First-principles data

DFT-r2SCAN predicts that SnGeSi2O8 (space group P3) (at 2 GPa) has an electron effective mass of 0.57 electron masses. MACE-MPA-0 (machine-learned potential) predicts that NbV3O8 (space group No. 65) has a lowest optical phonon at the zone centre (negative if imaginary) of 53.43 cm⁻¹. rigid-ion Morse (force field) predicts that ScAlO3 (space group Cm) (-2.4% uniaxial strain along [001]) has a volume of 11.1 Å³ per atom. Experimentally, unstrained ScAlO3 (Pnma) has a volume of 9.30 Å³/atom (293 K, diffraction). PBE+rVV10L predicts that TiHfSe4 (space group No. 74) has a formation energy of -1.20 eV per atom. revPBE gives PtNi2Sn (space group No. 225) a volume of 14.7 Å³ per atom. DFT-r2SCAN gives simple cubic antimony (at 1.5 GPa) (remark: doubtful: the k-mesh, or the interpolation on it, may be too coarse) a lattice constant a of 3.066 Å, a density of 7.015 g/cm³, a mean distance to the nearest neighbour of 3.066 Å, a shortest distance from Sb to its first shell of neighbours of 3.066 Å, a longest distance from Sb to its first shell of neighbours of 3.066 Å and a change in volume of -2.689 %. When Sb (Pm-3m) at ambient pressure is measured, a = 3.16 Å (diffraction). When Sb (alpha (grey), rhombohedral, R-3m) at ambient pressure is measured, the density is 6.68 g/cm³ (298 K). DFT-r2SCAN gives Ga2PSb (space group R3m) (-3% biaxial strain in the (0001) plane, other dimensions held) a density of states within about 0.2 eV of the Fermi level of 0.013 states/eV per atom, an energy relative to the unstrained cell of 24.35 meV/atom and a mean in-plane stress, positive in tension of -5.570 GPa. DFT-PBE predicts that L12 Fe3Ga (space group Pm-3m) (-1.6% uniaxial strain along [001]) has a density of states within about 0.2 eV of the Fermi level of 0.459 states/eV per atom, a spin polarisation near the Fermi level of -34.16 %, a largest spin moment on one atom of 2.416 μB, an energy relative to the unstrained cell of 0.417 meV/atom and a uniaxial stress, positive in tension of -0.661 GPa. Experimentally, unstrained Fe3Ga (Fm-3m) has an ordered moment of 2.5 μB (for Fe).